Simulation summary

* chalcopyrite-type CuPN₂, -0.8% uniaxial strain along [001]: r²SCAN average volume per atom 9.5 Å³/atom
* trigonal InAl₅PSb₅ (P3m1): r²SCAN average volume per atom 28.8 Å³/atom
* NbCo4Al3 (I4/mmm): MACE-MPA-0 (machine-learned potential) average volume per atom 12.4 Å³/atom
* rhombohedral Nb₂PtAl₃ intermetallic (R-3m): HSEsol+SOC average volume per atom 15.3 Å³/atom
* 1T-PdSe₂: r2SCAN-L average volume per atom 20.9 Å³/atom; vs experiment: PdSe2 (Pbca): volume 21.20 Å³/atom (diffraction)
* Zr5Se8Te2 (P3m1): r2SCAN+rVV10 average volume per atom 26.7 Å³/atom
* tetragonal Zr₃Co₂Cu intermetallic (P4/mmm), +1% biaxial strain in the (001) plane: EAM (force field) average volume per atom 16.2 Å³/atom
* rhombohedral Pt₃S₅Se (R3): rev-vdW-DF2 average volume per atom 18.6 Å³/atom